Calculated properties

| Crystal | Symmetry | System | Theory | Result | experiment |
|---|---|---|---|---|---|
| gamma-GaSe | R3m | -3% biaxial strain in the (0001) plane | PET-OMat-S+D3(BJ) (machine-learned potential) | strain energy 17.07 meV atom⁻¹; ⟨σ∥⟩ (tension positive) -3.970 GPa | - |
| Al3As2Sb | P3m1, no. 156 | - | SCAN | orientationally averaged effective hole mass (harmonic average) 0.243 m0; Voigt–Reuss–Hill shear modulus 39.78 GPa; Young's modulus (Voigt–Reuss–Hill average) 99.77 GPa; C11 126.6 GPa; C12 40.07 GPa | - |
| alpha2-Ti3Ga | - | biaxially strained by +1.5% in the (0001) plane, cell otherwise fixed | r²SCAN | lowest q = 0 optical phonon frequency ν_opt (minus sign if imaginary) 138.2 cm^-1 | - |
| Mg2NCl | R-3m, no. 166 | - | LDA | mean atomic volume 13.7 Å^3/atom | - |
| RhPtCu6 | P-6m2, no. 187 | biaxially strained by +2% in the (10-10) plane, cell otherwise fixed | SevenNet-l3i5 (machine-learned potential) | strain energy 10.91 meV atom⁻¹; ⟨σ∥⟩ (tension positive) 6.553 GPa | - |
| La2O2Te | I4/mmm, no. 139 | in the Gd2O2Te lattice | HSE06 | calculated smallest valence-to-conduction band gap at the same k-point 2.997 eV | - |
| HfTi2N3 | C2/m, no. 12 | biaxially strained by -1.5% in the (001) plane | PBEsol | mean atomic volume 9.9 Å^3/atom | - |
| 3C-SiC | F-43m | - | SevenNet-0 (machine-learned potential) | Voigt–Reuss–Hill shear modulus 119.2 GPa; Young's modulus (Voigt–Reuss–Hill average) 299.6 GPa; structural energy difference relative to the P3m1 form -2.94 meV atom⁻¹; VRH Poisson's ratio 0.257; estimated Vickers hardness (empirical correlation) 17.99 GPa; longitudinal wave velocity of the polycrystalline aggregate 10.72 km s⁻¹ | shear modulus = 192 GPa (zinc blende (3C, beta), quoted earlier experiment), Young's modulus = 480 GPa (β, single crystal, whisker), Poisson's ratio = 0.17 (β), microindentation hardness = 2500 kgf/mm² (β, cubic), longitudinal speed of sound = 11.2 km/s (cubic) |
| Ti3ZrNb2N6 | P3m1, no. 156 | - | PBEsol | density of states N(E) averaged over approximately EF ± 0.4 eV 0.430 states/eV per atom | - |
| Pt2Pd2Si3Ge | Pm | - | PET-OMat-S (machine-learned potential) | E_f -0.56 eV atom⁻¹ | - |
| Ge3Si | P-4m2, no. 115 | shear strain of +4.5% between the [100] and [001] directions | PET-OMat-S (machine-learned potential) | lowest q = 0 optical phonon frequency ν_opt (minus sign if imaginary) 85.72 cm^-1 | - |
| InGa4N3Sb2 | Cm, no. 8 | - | PBEsol | mean atomic volume 18.3 Å^3/atom | - |